First-principles data

At the PBEsol level, TaVO5 in Pm (at 4.5 GPa) shows a longest O–neighbour distance in the first coordination sphere of 2.080 angstrom and a relative volume variation of -4.589 %.

According to HSE06@PBE, SnGe2O6 in C2/c (+0.5% (001) biaxial strain) has a computed band gap E_g of 4.0 eV.

According to PBE, InAlN2 in P3m1 (remark: without LO-TO splitting) has a highest phonon wavenumber at q = 0 (without LO–TO splitting) of 691 1/cm.

At the vdW-DF-cx level, InSe (indium monoselenide) in P63/mmc shows a formation energy per atom of -0.5 eV per atom. Experiment gives InSe (phase not stated) a formation enthalpy of -118 kJ/mol (298.15 K).

At the PBE level, BaZrGa2Pb2 in Amm2 (on the lattice of CaZrGa2Pb2) shows an average nearest-neighbour interatomic distance of 2.928 angstrom and an average distance from the Ba site to its 12 nearest neighbors of 3.505 angstrom.

According to PBE, YF3 in Fm-3m (on the lattice of BiF3) has an average nearest-neighbour interatomic distance of 2.503 angstrom and an average distance from the Y site to its 8 nearest neighbors of 2.503 angstrom.

According to r2SCAN+rVV10, ZrNiF6 in Fm-3m has a K_0 of 97 GPa.

According to PBEsol, costibite cobalt antimony sulfide (at 2.5 gigapascals) has a computed band gap E_g of 0.0 eV. In experiments on CoSbS (Pbca) at ambient pressure, the band gap is 0.69 eV (thermal gap from high-temperature resistivity, Arrhenius fit of resistivity).

According to MACE-MPA-0 (machine-learned potential), rock-salt tin selenide in Fm-3m (remark: doubtful: it includes the strain energy of another functional's geometry) has a formation energy per atom of -0.4 eV per atom. In experiments on SnSe (Pnma), the formation enthalpy is -89.96 kJ/mol.

According to B3LYP, LiInTe2 (lithium indium telluride) in P3m1 (+2.25% (0001) biaxial strain) has a computed band gap E_g of 0.9 eV. Experiment gives unstrained LiInTe2 (tetragonal, I-42d) a band gap of 1.5 eV (direct).

According to PBEsol, Sc4GeAlC2 in P-6m2 (-1.5% axial strain in the [0001] direction) has a near-Fermi-level density of states (DOS, window half-width ≈ 0.2 eV) of 0.454 states/eV per atom.

According to PBEsol, ordered Ge0.25Si0.75O2 in C2/m has a computed minimum direct band gap of 3.863 eV.

According to PET-OMat-S (machine-learned potential), ZrHfPb2O6 in P4mm (-1% (100) biaxial strain) has an energy relative to the unstrained structure of 2.290 meV atom⁻¹ and an average in-plane stress (σ_xx + σ_yy)/2 (tensile > 0) of -2.580 GPa.

At the rev-vdW-DF2 level, ZnSnN2 (zinc tin nitride) in P-6m2 shows a computed band gap E_g of 0.0 eV.

According to PBE, MoN (molybdenum mononitride) in P63/mmc has a near-Fermi-level density of states (DOS, window half-width ≈ 0.2 eV) of 0.398 states/eV per atom.

According to PBEsol, ScInAlN3 in P3m1 has a lowest optical phonon frequency at Γ (imaginary shown as negative) of 131.9 1/cm, an orientationally averaged electronic relative permittivity ε_r,∞ of 8.221, a polarization-averaged long-wavelength refractive index of 2.867 and a Δn (n_e − n_o) of -0.007.

According to PET-OMat-S (machine-learned potential), GdAgPb in P63/mmc has a formation energy per atom of -0.4 eV per atom.

At the PBE level, Hf3ZrO8 in P-42m (+2% uniaxial strain along [001]) shows a volume of 11 Å³ per atom.

At the SevenNet-0 (machine-learned potential) level, ordered Sn0.25Ge0.75O2 in C2/m (+0.5% (001) biaxial strain) shows an energy relative to the unstrained structure of 0.511 meV atom⁻¹ and an average in-plane stress (σ_xx + σ_yy)/2 (tensile > 0) of 1.571 GPa.

At the PBE level, cubic perovskite lead zirconate shows a lattice parameter a of 4.190 angstrom, a crystal density of 7.822 g/cc and an average nearest-neighbour interatomic distance of 2.268 angstrom. When it is measured, a = 4.16 Å (cubic perovskite, paraelectric, 523 K) and the density is 7.9826 g/cm³ (cubic perovskite, 520 K, X-ray density from lattice constant).

At the PBE+D3(BJ) level, SnW2TaSe3S5 in P3m1 (+1.6% (0001) biaxial strain) shows a computed band gap E_g of 0.0 eV.

At the PBEsol level, HfAl2CdO6 in P-3m1 (-1.5% (0001) biaxial strain) shows an energy relative to the unstrained structure of 3.545 meV atom⁻¹ and an average in-plane stress (σ_xx + σ_yy)/2 (tensile > 0) of -3.396 GPa.

According to PBE, IrTa in P4/mmm has a formation energy per atom of -0.6 eV per atom.

According to PBEsol, MnCo4Ni3 in P-4m2 has a lattice parameter a of 3.506 angstrom, a unit-cell edge length c of 6.904 angstrom, a crystal density of 9.135 g/cc and an average nearest-neighbour interatomic distance of 2.433 angstrom.